Calculated properties

| crystal | space group | case | functional | remark | result | experiment |
|---|---|---|---|---|---|---|
| C13H16Ru | P-1 | - | rVV10 | - | average volume per atom 8.3 Å^3/atom | volume 8.54 Å³/atom (100 K, diffraction) |
| monoclinic V2Zr2Ge3 | C2/m | - | GGA-PBEsol | - | average DOS within approximately ±0.2 eV of the Fermi level 0.584 states/eV per atom | - |
| V4Al | Fmmm | - | r2SCAN meta-GGA | - | volumetric mass density 5.618 g/cc; mean distance to the closest neighbouring atom 2.568 Å; unit cell dimension a 3.086 Å; unit cell dimension b 4.216 Å; lattice constant c 20.97 Å; mean bond length between the V site and its 14 nearest neighbours 2.773 Å | - |
| RbClF6 | R-3m | - | AM05 | - | calculated VBM–CBM gap 3.40 eV | - |
| cubic Co5Ti | F-43m | - | GGA-PBEsol | doubtful | average DOS within approximately ±0.2 eV of the Fermi level 1.226 states/eV per atom; spin polarization P close to the Fermi level -65.78 %; shear modulus (VRH average) 98.21 GPa; isotropic Young's modulus in the Voigt–Reuss–Hill (VRH) scheme 254.9 GPa; single-crystal elastic constant C11 318.2 GPa; single-crystal elastic constant C12 155.8 GPa | - |
| tetragonal V2TaHfGe2 | P4mm | - | HSE06 hybrid DFT | without LO-TO splitting | ω_max(Γ) 350 cm-1 | - |
| orthorhombic Co3MoW2 | Pmm2 | - | HSE06 hybrid DFT | - | calculated VBM–CBM gap 0.00 eV | - |
| trigonal Al4Ga2As3Sb3 | P3m1 | - | HSE06 hybrid DFT | doubtful: it includes the strain energy of another functional's geometry | ΔEf -0.37 eV/atom | - |
| tetragonal AlCo5Ti4 | P4/mmm | - | r2SCAN meta-GGA | - | average DOS within approximately ±0.2 eV of the Fermi level 0.495 states/eV per atom; spin polarization P close to the Fermi level 71.24 %; largest on-site spin moment 1.301 μB | - |
| cubic Au2Li | Fd-3m | cell parameters taken from LiPt2 | GGA-PBEsol | without LO-TO splitting | ω_max(Γ) 308 cm-1 | - |
| monoclinic TiSi3O8 | P2/m | - | GW (G0W0@PBE) | - | calculated VBM–CBM gap 3.32 eV | - |
| tetragonal WTl4O5 | I4 | - | r2SCAN meta-GGA | doubtful | hole effective mass (harmonic mean over directions) 0.728 m_e | - |
| orthorhombic Au5Os2Si | Pbam | - | HSE06 hybrid DFT | - | average DOS within approximately ±0.4 eV of the Fermi level 0.422 states/eV per atom | - |
| NbTiPt2S8 | C2/m | - | rVV10 | - | average DOS within approximately ±0.4 eV of the Fermi level 0.339 states/eV per atom | - |
| rhombohedral In2Pd4SmMg | R-3m | - | MACE-MPA-0 (machine-learned potential) | - | bulk modulus B0 92 GPa | - |
| orthorhombic BiTiZr2 | Cmcm | uniaxial [001] strain of -0.75% | WC | - | average DOS within approximately ±0.2 eV of the Fermi level 1.088 states/eV per atom | - |
| triclinic C12H24N2S2 | P-1 | - | r2SCAN+D3(BJ) | - | unit cell dimension a 4.576 Å; unit cell dimension b 6.039 Å; lattice constant c 13.91 Å; volumetric mass density 1.236 g/cc; mean distance to the closest neighbouring atom 1.126 Å; shortest S nearest-neighbour distance 1.671 Å | - |
| tetragonal Ti2ZrMoO8 | P422 | at a pressure of 4.5 GPa | rMS-RPBEl | - | largest on-site spin moment 1.644 μB | - |
| post-aragonite calcium carbonate | Pmmn | - | PET-OMat-S (machine-learned potential) | - | average volume per atom 11.1 Å^3/atom | CaCO3 (R-3c): volume 12.27 Å³/atom (diffraction) |
| monoclinic GaTa2Cl6 | C2/m | - | r2SCAN+rVV10 | - | ΔEf -1.25 eV/atom | - |
| triclinic TiSOCl6 | P-1 | at a pressure of 3 GPa | HSEsol | - | calculated VBM–CBM gap 3.36 eV | - |
| monoclinic Ta2AlLuO8 | P2 | - | PBE0 | - | calculated direct band gap 6.288 eV; median of the energy distribution of optical transitions 11.11 eV | - |
| monoclinic Au5Co | C2/m | - | EAM (force field) | - | frequency of the lowest Γ-point optical mode (negative values denote imaginary frequencies) 54.77 cm-1 | - |
| Cs3K2AuSb2 | R-3m | - | PET-OMat-S (machine-learned potential) | without LO-TO splitting | ω_max(Γ) 148 cm-1 | - |